| Compound | Space group | System | Theory | Remark | Result | measured |
|---|---|---|---|---|---|---|
| MoS2 | - | 2D sheet | DFT (PBEsol) | - | VBM depth below vacuum 5.98 eV | - |
| TaNb2W3C5 | Cm | - | DFT-LDA | doubtful: it includes the strain energy of another functional's geometry | E_f -0.31 eV atom⁻¹ | - |
| Zr5TiN6 | Pmmm | Hf substituting for Zr (site 1 of 3), 1 in 10 | r2SCAN meta-GGA | - | N(E) within ~0.4 eV of EF 0.346 states/eV per atom | - |
| monoclinic SnSi4Ge5 | No. 8 | Ga replacing Si (site 3 of 4), sublattice concentration 1/12 | DFT-LDA | doubtful | substitution energy 0.05 eV | - |
| rock-salt PbSe | Fm-3m | (001) surface, 12.2 Å film | DFT (PBEsol) | - | theoretical minimum direct band gap 0.842 eV | bulk PbSe (rocksalt, Fm-3m): smallest direct gap = 0.29 eV (300 K) |
| La3Al2GaO9 | P-3m1 | neutral La vacancy (site 1 of 2), 45-atom cell | DFT (PBE) | - | average displacement of first-nearest-neighbor atoms away from the defect site 0.122 Å; maximum host-atom displacement 0.141 Å | - |
| orthorhombic Ag12Sn3Sb | No. 25 | - | r2SCAN meta-GGA | - | N(E) within ~0.4 eV of EF 0.244 states/eV per atom | - |
| monoclinic GaNbS2Se2 | No. 6 | 2D sheet, 1-layer slab | r2SCAN+D3(BJ) | - | mean nearest-neighbour distance 2.390 Å; thickness between the outermost atoms 3.134 Å; lattice parameter a 3.543 Å; unit cell dimension b 6.494 Å | - |
| TaPO5 | - | (100) slab, ~10 Å thick, indexed on the ordered crystal's axes, outermost O replaced by S | DFT (PBE) | - | E_vac − E_CBM 4.76 eV | - |
| monoclinic TaSbO5 | No. 6 | neutral O vacancy defect (next to 2 Sb and 1 Ta), 28 atoms/cell | DFT (PBEsol) | - | average displacement of first-nearest-neighbor atoms away from the defect site 0.029 Å; maximum host-atom displacement 0.358 Å | - |
| wurtzite ZnTe | P63mc | - | WC | - | theoretical minimum direct band gap 0.986 eV | ZnTe (P63mc): band gap = 2.3 eV (nanostructure, micro-photoluminescence of single nanowires at room temperature) |
| orthorhombic In2Ga2AlP5(0 1 0) surface | No. 44 | thickness t = 6.0 Å | HSE06 hybrid DFT | - | theoretical Eg 0.83 eV | - |
| trigonal Na3Sc3Ag6As4P2 | No. 150 | - | PET-MAD-S 1.6 (machine-learned potential) | - | polycrystalline shear wave velocity 2.323 km s⁻¹; elastic-constant Debye temperature TD 287.4 K | - |
| orthorhombic TiVGe2Si2 | No. 22 | - | PET-MAD-S 1.6 (machine-learned potential) | - | bulk modulus 138 GPa | - |
| Al3InSb3As | R3m | - | r2SCAN meta-GGA | - | electron effective mass m* 0.16 mₑ | - |
| orthorhombic Ru2PAs(0 1 0) surface | No. 31 | thickness t = 11.2 Å | WC | - | N(E) within ~0.2 eV of EF 0.807 states/eV per atom | - |
| YVAl6 | I4mm | - | DFT (PBEsol) | - | volume per atom 16.8 A^3/atom | - |
| Hf2IrAgSn2 | R3m | neutral Hf interstitial, 24-atom cell, from the pure elements | BLYP | doubtful: it includes the strain energy of another functional's geometry | ΔEf 3.84 eV | - |
| monoclinic WMo2S6 | No. 8 | - | HSE06@PBE | - | theoretical minimum direct band gap 1.472 eV | - |
| ZrO2 | P42/nmc | (100) surface, 5.4 Å film | DFT (PBE) | doubtful: it includes the strain energy of another functional's geometry | surface energy γ 1.56 J/m² | ZrO2 (tetragonal, P42/nmc): mean surface energy = 0.9 J/m² (nanostructure, surface enthalpy, nanocrystalline samples, area from XRD crystallite size, oxide melt solution calorimetry) |
| Al8Te4SeS3 | - | sheet | HSE06@PBE | doubtful | E_vac − E_CBM 3.52 eV | - |
| SnGeSi6 | P-42m | neutral Si-on-Ge antisite, 32-atom cell, from the pure elements | LAK | doubtful: it includes the strain energy of another functional's geometry | ΔEf -0.10 eV | - |
| Ge4S2SeTe | Pm | - | r2SCAN+rVV10 | - | volume per atom 23.7 A^3/atom | - |
| HfSiN2O | P21 | In substituting for Si, 1 in 6 | r2SCAN meta-GGA | - | lattice parameter a 5.845 Å; unit cell dimension b 5.284 Å; lattice parameter c 5.982 Å; average bond length at the dopant site (4 nearest neighbors) 2.092 Å; change in cell volume per atom 4.187 % | - |
| C11b Zr2Pd(1 0 0) surface | - | thickness t = 6.6 Å | EAM (force field) | - | surface energy γ 1.60 J/m² | - |
| monoclinic La2CoRuO6 | No. 14 | - | PET-OMat-S (machine-learned potential) | - | volume per atom 12.7 A^3/atom | - |
| cubic Sn3SiGe4 | No. 215 | - | r2SCAN+rVV10 | - | N(E) within ~0.4 eV of EF 0.026 states/eV per atom | - |
| orthorhombic SnGe2N4 | No. 74 | Si replacing N (next to 3 Ge and 1 Sn), sublattice concentration 1/16 | r2SCAN meta-GGA | doubtful: it includes the strain energy of another functional's geometry | substitution energy 2.47 eV | - |
| hexagonal La2O2S(11-20) surface | - | thickness t = 8.0 Å | DFT (PBEsol) | - | E_vac − E_CBM 1.73 eV | - |
| rhombohedral In2Al2PAs3 | No. 160 | neutral P antisite on the Al site (next to 1 As and 3 P), pure-element reservoirs, 32-atom supercell | revPBE | doubtful: it includes the strain energy of another functional's geometry | ΔEf 2.49 eV | - |
| InAlAsP | Cm | - | HSE06@PBE | - | theoretical Eg 1.81 eV | - |
| tetragonal SnC3Si12 | No. 119 | - | r2SCAN meta-GGA | - | volume per atom 16.8 A^3/atom | - |